Calculated properties

C₄Mo₃Ta (#221) by GGA-PBE => lowest optical phonon at the zone centre (negative if imaginary) -78.46 cm⁻¹
Ga₂MgO₄ (#160) by GFN1-xTB (tight binding) => shear modulus (Hill average) 45.45 GPa, Young's modulus (Hill average) 120.0 GPa, energy relative to the Imma structure 63.70 meV/atom, Poisson's ratio (Hill average) 0.320, longitudinal speed of sound in a polycrystal 5.862 km/s, transverse speed of sound in a polycrystal 3.017 km/s
2H-CSi (#186), (112̄0) in-plane biaxial strain of +2%, no out-of-plane cell relaxation by MACE-MPA-0 (machine-learned potential) => energy relative to the unstrained cell 14.47 meV/atom, mean in-plane stress, positive in tension 10.52 GPa
wurtzite CdSe (#186), wurtzite input cell by r²SCAN => lattice constant a 4.343 Å, lattice constant c 7.084 Å, density 5.492 g/cm³, mean distance to the nearest neighbour 2.657 Å, shortest distance from Cd to another atom 2.657 Å; vs lab value: a = 6.05 Å, density 5.74 g/cm³ (300 K)
calcite (CCaO₃) by GGA-PBE => theoretical smallest direct gap 5.160 eV
HfS₃, two-dimensional (2D) nanosheet by GGA-PBEsol => theoretical band gap 0.9 eV
CoMnNaO₄ (#59) by PBE+U => largest spin moment on one atom 3.140 μB
AgF₆Li₂V (#14) by PBE+U => magnetic moment 0.2 μB per atom
CaCuO₁₂V₄ (#2), (001) in-plane biaxial strain of +1.5%, no out-of-plane cell relaxation by PET-OMat-S (machine-learned potential) => energy relative to the unstrained cell 1.777 meV/atom, mean in-plane stress, positive in tension 1.253 GPa
MnZn (#221) by LDA (remark: not the ground state; doubtful) => density of states within about 0.4 eV of the Fermi level 0.829 states/eV per atom
AlLa₂NiO₆ (#123) by SCAN => magnetic moment 0.1 μB per atom
B₂C₆Cs (#38), uniaxial strain ε = -1.6% along [010] by PET-OMat-S (machine-learned potential) => energy relative to the unstrained cell 4.726 meV/atom, uniaxial stress, positive in tension -5.881 GPa
AuMnSb (#216), cell parameters taken from MnPtSb by r²SCAN => density of states within about 0.2 eV of the Fermi level 0.262 states/eV per atom, mean Fermi velocity 5.578 10⁵ m/s, spin polarisation near the Fermi level -32.28 %, largest spin moment on one atom 4.285 μB; vs lab value: unstrained AuMnSb (F-43m): ordered moment 4.2 μB (for Mn)
Al₂InP₃ (#44), cell parameters taken from InAl₂As₃ by HSE06@PBE => theoretical smallest direct gap 1.908 eV
Bi₂GeTe₄ (#160) by LDA => volume 31 Å³ per atom; vs lab value: Bi2GeTe4 (R-3m): volume 29.61 Å³/atom (diffraction)
Co₃Ni₃Sb₂ (#99), uniaxial strain ε = +1% along [100] by SevenNet-l3i5 (machine-learned potential) => volume 13 Å³ per atom